zinc-blende AlAs (F4̄3m) / PBEsol on HSE06 bands+SOC / 300 K electron mobility averaged over x, y and z 460.9 cm2/V·s / electron mobility μe in the loading direction at T = 300 K 460.9 cm2/V·s / mean electron mobility transverse to the applied stress at 300 K 460.9 cm2/V·s / isotropically averaged hole mobility (T = 300 K) 187.0 cm2/V·s / μp (∥ stress, 300 K) 187.0 cm2/V·s / average hole mobility perpendicular to the stress at 300 K 187.0 cm2/V·s; vs experiment: electron mobility = 180 cm²/(V s) (cubic, 300 K), hole mobility = 105 cm²/(V s) (300 K, Hall mobility, relatively pure samples)
TaV (Pm-3m) / DFT (PBE) / volume 16 Å³ per atom
zinc-blende BAs, +3% uniaxial strain parallel to [111] / MACE-MPA-0 (machine-learned potential) / strain energy 9.983 meV atom⁻¹ / uniaxial stress σ (positive in tension) 7.835 GPa
rorisite (CaFCl) (P4/nmm), -1.5% (001) biaxial strain / DFT (PBEsol) / volume 17 Å³ per atom; vs experiment: unstrained CaFCl (P4/nmm): volume = 17.23 Å³/atom (diffraction)
rock-salt SnTe, external pressure of 1.5 GPa / PET-OMAD-S (machine-learned potential) / longitudinal sound speed in the polycrystalline material 3.401 km/s / vt (polycrystal) 1.798 km/s / elastic-constant Debye temperature TD 192.6 K; vs experiment: SnTe (Fm-3m) at ambient pressure: longitudinal speed of sound = 3005 m/s, transverse speed of sound = 1750 m/s (ultrasonic pulse echo); SnTe (cubic, Fm-3m) at ambient pressure: Debye temperature = 140 K
α-Zr, external pressure of 4 GPa / EAM (force field) / lowest Γ-point phonon frequency excluding acoustic modes (imaginary reported as negative) 78.85 cm-1
ordered Zn₀.₇₅Cd₀.₂₅Te (P4̄3m) / PBE0 (remark: doubtful: it includes the strain energy of another functional's geometry) / ΔE_mix vs. F4̄3m CdTe and F4̄3m ZnTe 8.569 meV atom⁻¹
rock-salt LiF, external pressure of 5 GPa / DFT (PBEsol) / arithmetic mean of the Voigt and Reuss shear moduli 64.62 GPa / polycrystalline Young's modulus (Hill) 158.2 GPa / elastic stiffness coefficient c11 177.3 GPa / elastic stiffness coefficient c12 54.56 GPa / elastic stiffness coefficient c44 66.87 GPa; vs experiment: LiF (Fm-3m) at ambient pressure: shear modulus = 48.8 GPa, Young's modulus = 91 GPa; LiF (NaCl type, Fm-3m) at ambient pressure: C11 = 113.97 GPa (single crystal, 298 K), C12 = 47.67 GPa (single crystal, 298 K), C44 = 63.64 GPa (single crystal, 298 K, adiabatic)
CSi₃ (P4̄m2) / GFN1-xTB (tight binding) / volume 16 Å³ per atom
NaLi7Se4 (P-43m) / DFT-LDA / average electron effective mass 0.38 m0
ordered Sn₀.₅Ge₀.₅ (F4̄3m), -1.6% (001) biaxial strain / r2SCAN meta-GGA / density ρ 5.630 g cm⁻³ / average distance from each atom to its closest neighbor 2.637 Å / min. Sn–1NN distance 2.637 Å / first-shell Sn bond distance (max.) 2.637 Å / out-of-plane strain ε⊥ for the (001) orientation 1.344 %
half-Heusler ScPdSb (F-43m) / HSE06 hybrid DFT / theoretical band gap 0.5 eV; vs experiment: band gap = 0.23 eV
cubic CdS (F4̄3m), +1.5% (001) biaxial strain / DFT-LDA / theoretical lowest direct band-gap energy E_dir 0.771 eV; vs experiment: unstrained CdS (sphalerite, F-43m): band gap = 2.4 eV
LiScS₂ (R3̄m), +1.5% uniaxial strain parallel to [11̄00] / DFT (PBEsol) / longitudinal sound speed in the polycrystalline material 6.295 km/s / vt (polycrystal) 3.759 km/s / elastic-constant Debye temperature TD 478.0 K
PdTe2 (P-3m1) / DFT (PBEsol) / density of states within about 0.2 eV of the Fermi energy 0.479 states/eV per atom / avg. Fermi velocity vF 6.689 10⁵ m/s / arithmetic mean of the Voigt and Reuss shear moduli 30.89 GPa / polycrystalline Young's modulus (Hill) 80.69 GPa / elastic stiffness coefficient c11 128.8 GPa / elastic stiffness coefficient c12 54.17 GPa
SiPt (Pmma) / DFT-LDA / volume 14 Å³ per atom; vs experiment: SiPt (Pnma): volume = 14.79 Å³/atom (diffraction)
ordered Ga₀.₅Al₀.₅N (P4/mmm), +1.2% (001) biaxial strain / PBE+D3 / strain energy 3.128 meV atom⁻¹ / mean in-plane normal stress in the tension-positive convention 4.555 GPa
TlYS₂ (R3̄m) / DFT (PBEsol) (remark: without LO-TO splitting) / highest phonon wavenumber at q = 0 (without LO–TO splitting) 266 cm-1
CsCl-type MgPd / DFT (PBEsol) / bulk modulus B0 105 GPa
γ''-NbNi₃ (I4/mmm) / PET-OMAD-S (machine-learned potential) / bulk modulus B0 211 GPa
B2 CoAl (Pm-3m), +0.75% biaxial strain in the (111) plane / DFT (PBEsol) / density of states within about 0.2 eV of the Fermi energy 0.430 states/eV per atom / avg. Fermi velocity vF 3.158 10⁵ m/s / direction-averaged Drude plasma frequency 4.008 eV / intraband plasma energy for polarisation parallel to the basal plane 3.994 eV / free-carrier plasma energy in the c direction 4.037 eV / mean ρ0 × λ over crystal directions 16.83 10⁻¹⁶ Ω m²
fcc Ir, external pressure of 10 GPa / DFT (PBEsol) / density of states within about 0.2 eV of the Fermi energy 0.857 states/eV per atom / avg. Fermi velocity vF 8.303 10⁵ m/s / direction-averaged Drude plasma frequency 11.00 eV / mean ρ0 × λ over crystal directions 3.617 10⁻¹⁶ Ω m²; vs experiment: Ir (Fm-3m): product of resistivity and mean free path = 3.8 10⁻¹⁶ Ω m² (film, 295 K, by Fuchs' model, Fuchs-Sondheimer fit of resistivity against thickness)
3C-SiC (F4̄3m), +1% uniaxial strain parallel to [110] / PBEsol on HSE06 bands+SOC / 300 K electron mobility averaged over x, y and z 2325 cm2/V·s / electron mobility μe in the loading direction at T = 300 K 3172 cm2/V·s / mean electron mobility transverse to the applied stress at 300 K 1901 cm2/V·s / isotropically averaged hole mobility (T = 300 K) 212.6 cm2/V·s / μp (∥ stress, 300 K) 122.6 cm2/V·s / average hole mobility perpendicular to the stress at 300 K 257.6 cm2/V·s; vs experiment: unstrained SiC (3C, F-43m): electron mobility = 1000 cm²/(V s) (low field), hole mobility = 40 cm²/(V s) (298 K)
RuAlN₂ (P4̄m2) / DFT (PBEsol) / density of states within about 0.2 eV of the Fermi energy 0.650 states/eV per atom / avg. Fermi velocity vF 2.548 10⁵ m/s / spin polarization around the Fermi energy -57.96 % / arithmetic mean of the Voigt and Reuss shear moduli 71.83 GPa / polycrystalline Young's modulus (Hill) 195.0 GPa / elastic stiffness coefficient c11 313.5 GPa